Calculated properties

GaHgCl4 (space group P-1) (at 4 GPa) was studied in PBEsol+D3(BJ), where its mean atomic volume equals 20.8 Å³ per atom.

AuPd5Sb (space group P4/mmm) was studied in WC, where its mean atomic volume equals 16.9 Å³ per atom.

Pd5Hf3 (space group P4/mmm) was studied in MS2, where its mean atomic volume equals 16.8 Å³ per atom.

Ni2Lu2O7 (space group Fd-3m) was studied in HISS, where its mean atomic volume equals 10.1 Å³ per atom.

Within HSE06+D3(BJ), NbSn2Se2S4 (space group C2/m) (-1.5% biaxial strain in the (001) plane) is found to have a mean atomic volume of 21.4 Å³ per atom.

Within rev-vdW-DF2, Ge5Si2C7 (space group R3m) is found to have a mean atomic volume of 12.1 Å³ per atom.

Within PBEsol+D3(BJ), BaS (space group Pm-3m) (at 6 GPa) is found to have a mean atomic volume of 23.9 Å³ per atom. Experiment gives BaS (Fm-3m) at ambient pressure a volume of 32.58 Å³/atom (diffraction).

Sb6SeS5 (space group P1) (at 2 GPa) was studied in r²SCAN+D3(BJ), where its mean atomic volume equals 25.4 Å³ per atom.

Y3Sc2SiTe5 (space group C2/m) (-1.6% biaxial strain in the (010) plane) was studied in PBEsol, where its mean atomic volume equals 27.6 Å³ per atom.

ZnCd3S3Te (space group P3m1) (+2% uniaxial strain along [11-20]) was studied in N12, where its mean atomic volume equals 25.7 Å³ per atom.

Within PET-OMat-S (machine-learned potential), GaHgZnV (space group Pmma) is found to have a mean atomic volume of 16.4 Å³ per atom.

Within PBEsol, Pd7Fe2 (space group Fmmm) (spins ferromagnetic) is found to have a mean atomic volume of 14.0 Å³ per atom.